Simulation summary

compound  symmetry  case  method  remark  ΔEf [eV atom⁻¹]  measured
pyrite-type SiP2  Pa-3  -  PBE+D3  -  -0.20  -
beta-Si₃N₄  P6₃/m  P63/m starting geometry  DFT-LDA  doubtful: it includes the strain energy of another functional's geometry  -1.40  formation enthalpy = -828 kJ/mol (powder, 298.15 K, fluorine combustion calorimetry)